DFT results

formula  symmetry  case  theory  remark  result  experiment
(001) ZnWO4 surface  P2/c, #13  9.9 Å film  DFT-LDA  -  theoretical smallest direct gap 3.021 eV  -
PdSi  Pmmn  (001) surface, 5.0 Å film  GGA-PBEsol  -  electronic density of states near the Fermi level (within about 0.2 eV) 0.421 states/eV per atom  -
(100) TaVN surface  P4/nmm, #129  6.1 Å film  GGA-PBE  -  E_vac − EF 3.84 eV  -
In2Ga2Se3Te  P3m1, #156  Ge-for-Ga substitution (site 1 of 2), 12.5% Ge  PBE+D3(BJ)  -  unit-cell edge length a 3.991 Å; c-axis lattice parameter 16.53 Å; ⟨d⟩ from the doped site to its 4 NNs 2.633 Å; relative change in mean atomic volume 0.801 %  -
(010) WMo2 surface  C2/m, #12  4.4 Å film  r2SCAN meta-GGA  -  theoretical electronic band gap 0.00 eV  -
SnGeSi  P3m1  (11-20) surface, 6.2 Å film, hydrogen-capped  optB86b-vdW  -  theoretical electronic band gap 1.27 eV  -
Ga3As2Sb  Imm2, #44  -  HSE06@PBE  -  theoretical electronic band gap 0.80 eV  -
FeCoPtNi  P4/mmm, #123  neutral Pt on the Fe site, 32-atom cell, from the pure elements  GGA-PBE  -  ΔEf 0.41 eV  -
Ca2MgP2O8  R-3m, #166  -  GGA-PBEsol  -  crystallographic density Dx 3.454 g/cc; nearest-neighbor distance averaged over all atoms 1.688 Å; unit-cell edge length a 5.214 Å; c-axis lattice parameter 18.04 Å; average distance between Ca and its 6 nearest neighbours 2.465 Å; average distance between Mg and its 6 nearest neighbours 2.299 Å  -
Ge2STe  Cm, #8  neutral S on the Ge site (next to 2 S and 1 Te), 36-atom cell  r2SCAN meta-GGA  -  theoretical largest Eg near the Fermi energy 0.398 eV; theoretical occupied-unoccupied gap 0.000 eV  -
WS2  P63/mmc, #194  two-dimensional crystal, 1 layer  GLLB-SC  -  effective mass of electrons 0.31 m_e  -
WMoN2  P63/mmc, #194  S-for-N substitution, 1 in 16  r2SCAN meta-GGA  -  unit-cell edge length a 2.867 Å; c-axis lattice parameter 11.59 Å; ⟨d⟩ from the doped site to its 6 NNs 2.317 Å; relative change in mean atomic volume 2.827 %  -
SnGeSi14  Amm2, #38  -  revPBE  doubtful: it includes the strain energy of another functional's geometry  enthalpy of formation 0.06 eV/atom  -
Au2CuSn3  P-31m  Ga substituting for Au (site 1 of 3), 8.33% Ga  revPBE+D3(BJ)  -  electronic density of states near the Fermi level (within about 0.4 eV) 0.361 states/eV per atom  -
In2Ga3As5  Cm  Si substituting for In (site 1 of 2), 1 in 6  PET-MAD-S 1.6 (machine-learned potential)  -  energy of substitution 0.50 eV  -
α-GaPO4  -  -  GGA-PBEsol  -  average volume per atom 13.0 Å³ per atom  volume 12.74 Å³/atom (293 K, diffraction)